Computed values

[hybrid DFT (HSE06)] HgCd₃S₃Se (space group R3m, #160): calculated lowest direct bandgap = 1.209 eV
[revPBE0] MgZnO₂ (space group P4/nmm, #129), at 4.5 GPa: calculated lowest direct bandgap = 5.731 eV [observed: MgZnO2 (alloy, P63mc): band gap 4.5 eV (film)]
[DFT (r2SCAN)] cobalt antimony sulfide (CoSbS) (space group P2₁3, #198): calculated lowest direct bandgap = 0.997 eV [observed: CoSbS (Pbca): band gap 0.62 eV (single crystal, 10 K, absorption edge in optical conductivity)]
[DD-RSH-CAM] YNbS₄ (space group C2/c, #15): calculated lowest direct bandgap = 1.184 eV
[DFT-PBEsol] In₂Al₃As₅ (space group I4̄m2, #119), on the lattice of Ga2Al3As5: calculated lowest direct bandgap = 1.057 eV
[DFT (r2SCAN)] GaAl₂BN₄ (space group I4̄, #82), at 4 GPa: calculated lowest direct bandgap = 3.687 eV
[DD-r²SCANH] open-framework silicon (Si24) (space group Cmcm, #63): calculated lowest direct bandgap = 1.170 eV [observed: smallest direct gap 1.51 eV (single crystal, optical absorption)]
[hybrid DFT (HSE06)] Ga₃AlN₂P₂ (space group Cmm2, #35): calculated lowest direct bandgap = 0.397 eV, Hill-averaged shear modulus GH = 74.24 GPa, Young's modulus (Voigt–Reuss–Hill average) = 186.1 GPa, ν (Hill average) = 0.254, HV (empirical estimate) = 11.21 GPa, polycrystalline longitudinal sound velocity = 7.129 km s⁻¹
[r²SCAN+D4] silica (SiO₂) (space group C2, #5), +0.75% uniaxial strain along [100]: calculated lowest direct bandgap = 6.511 eV [observed: unstrained SiO2 (P42/mnm): optical gap 8.75 eV (single crystal, 290 K, optical absorption threshold)]
[PBE0-1/3+SOC] FrBiBr₆ (space group R3̄, #148), +2.25% biaxial strain in the (11-20) plane, other dimensions held: calculated lowest direct bandgap = 2.602 eV
[RS-DDH] AgAu₃Br₃I (space group Cm, #8): calculated lowest direct bandgap = 4.079 eV
[DFT (r2SCAN)] Zn₃STe₂ (space group P3m1, #156): calculated lowest direct bandgap = 0.862 eV